Simulation summary

PBE+D3(BJ) predicts that AlB<sub>7</sub>P<sub>8</sub> in P-6m2, hexagonal has a lattice constant a of 6.597 Å, a lattice constant c of 6.816 Å, a density of 2.265 g/cm³, a mean distance to the nearest neighbour of 1.884 Å, a shortest distance from Al to its first shell of neighbours of 2.107 Å and a longest distance from Al to its first shell of neighbours of 2.107 Å.

GGA-PBE predicts that NbO2 in I41/a (remark: doubtful: it includes the strain energy of another functional's geometry) has an energy relative to the C2/m structure of -20.07 meV/atom.

r²SCAN gives CaCu5-type Co<sub>5</sub>Y (-1.5% equibiaxial strain in (0001)) a density of states within about 0.2 eV of the Fermi level of 1.158 states/eV per atom, a spin polarisation near the Fermi level of -77.02 %, a largest spin moment on one atom of 1.776 μB, an energy relative to the unstrained cell of 3.729 meV/atom and a mean in-plane stress, positive in tension of -3.300 GPa. As measured, unstrained Co5Y (P6/mmm) has an ordered moment of 1.72 μB (for Co, polarized neutron diffraction).

r²SCAN predicts that Sn<sub>2</sub>ZnCuO<sub>6</sub> in R3, rhombohedral has a density of states at the Fermi level of 0.501 states/eV per atom, a spin polarisation near the Fermi level of -100 % and a largest spin moment on one atom of 0.683 μB.

PET-OMAD-S (machine-learned potential) gives Sb in Pm-3m (at 1 GPa) a bulk modulus of 65 GPa. In experiments on Sb (trigonal, R-3m) at ambient pressure, the bulk modulus is 42 GPa.

r²SCAN gives cubic CsGeI3 in Pm-3m a mean electron effective mass of 0.10 electron masses.

PET-OMat-S (machine-learned potential) gives a 2D sheet of InSe a lowest optical phonon at the zone centre (negative if imaginary) of 31.07 cm⁻¹.

BLYP gives Ga<sub>2</sub>In<sub>3</sub>P<sub>3</sub>As<sub>2</sub> in R3m, rhombohedral (at 3 GPa) a calculated smallest direct gap of 0.204 eV.